DFT results

1. Zn2Cd4Se3Te3 in P3m1, #156: DFT (PBEsol) volume 29.1 Å³ per atom
2. VPt2Se4Te2 in C2/m, #12: PET-OMat-S (machine-learned potential) volume 24.0 Å³ per atom
3. PNbS4 in I-4, #82, +1% biaxial strain parallel to (001): SevenNet-l3i5 (machine-learned potential) volume 28.2 Å³ per atom
4. DyNi4As2 in P42/mnm, #136: DFT (PBE) volume 14.1 Å³ per atom
5. TiSiC2 in P-6m2, #187: DFT-LDA volume 10.9 Å³ per atom
6. Cu6TaVSe8 in P-4m2, #115, -1% biaxial strain parallel to (001): DFT (PBEsol) volume 21.1 Å³ per atom
7. Ba4Bi3 in I-43d, -0.75% biaxial strain in the (111) plane: DFT (r2SCAN) volume 43.0 Å³ per atom [experimental value: unstrained Ba4Bi3 (I-43d): volume 41.94 Å³/atom (diffraction)]
8. KCuCrN2 in P-4m2, #115: PET-OMat-S (machine-learned potential) volume 15.4 Å³ per atom